DFT results

formula, symmetry, case, theory, remark, atomic volume [Å^3/atom], experimental value
rhombohedral In4C2Sn, R3m, +3% isotropic strain within the (0001) plane, rev-vdW-DF2, -, 22.7, -
tetragonal barium mercury zinc oxide Ba2HgZnO4, P4/mmm, -1% isotropic strain within the (001) plane, MACE-MPA-0 (machine-learned potential), -, 19.1, -
B5P2As2Sb, I-4m2, -, DFT (PBEsol), -, 13.6, -
BeTeO4, I-4, -, LAK, -, 14.9, -
rhombohedral scandium aluminum nitride Sc5AlN6, R3, -, DFT (PBEsol), doubtful, 12.6, -
monoclinic Al2GaBP4, Pm, +2% isotropic strain within the (001) plane, MACE-MPA-0 (machine-learned potential), -, 18.8, -
trigonal ordered W0.5Mo0.5N, P3m1, -1.5% isotropic strain within the (10-10) plane, PET-OMAD-S (machine-learned potential), -, 11.4, -
orthorhombic barium iron telluride BaFe2Te3, Cmcm, -, DFT (LDA), -, 26.1, -
antiperovskite InSc3N, Pm-3m, -, DFT (r2SCAN), -, 17.8, volume 17.60 Å³/atom (diffraction)
monoclinic strontium hafnium tin oxide Sr2HfSnO6, C2/m, -, DFT (PBE), -, 13.8, -
tetragonal Li2Na2SeTe, P4mm, -, PET-OMat-S (machine-learned potential), -, 22.8, -
Ti3Zn, Pmm2, -0.75% biaxial strain in the (001) plane, DFT (PBEsol), -, 15.7, -
trigonal Sn5SiGe6, P31m, +1% isotropic strain within the (0001) plane, PET-OMat-S (machine-learned potential), -, 28.9, -
orthorhombic GaInAsSb, Pmm2, -0.75% isotropic strain within the (010) plane, DFT (PBEsol), -, 28.1, -
GeZr2SiO8, I-4, -, SevenNet-0 (machine-learned potential), -, 10.5, -
NiSi2, Fm-3m, -2.4% uniaxial strain along [001], MACE-MPA-0 (machine-learned potential), -, 13.4, unstrained NiSi2 (Fm-3m): volume 13.17 Å³/atom (diffraction)
orthorhombic ordered Hf0.5Zr0.5Se2, Cmmm, -, MACE-MPA-0 (machine-learned potential), -, 26.9, -
tetragonal lanthanum titanium gallium oxide La2TiGaO6, P4/mmm, under 20 GPa pressure, DFT (PBEsol), -, 10.8, -
tetragonal ordered PbS0.5Se0.5, P4mm, -, r2SCAN+rVV10, -, 27.7, -
tetragonal chromium rhenium sulfide CrReS6, P4/m, -, DFT (r2SCAN), -, 19.3, -
tetragonal tungsten oxide WO3, P4/nmm, -1.5% isotropic strain within the (110) plane, DFT (PBE), -, 13.9, unstrained WO3 (P4/nmm): volume 13.83 Å³/atom (diffraction)
fluorite TiO2, -, -, DFT (PBE), -, 9.4, TiO2 (P42/mnm): volume 10.38 Å³/atom (diffraction)
B1 PbSe, -, -, DFT (LDA), -, 27.0, "volume 28.67 Å³/atom (298 K, diffraction)"
tetragonal intermetallic RuAl2, I4/mmm, under uniaxial strain of -1.5% in the [100] direction, MACE-MPA-0 (machine-learned potential), -, 13.7, -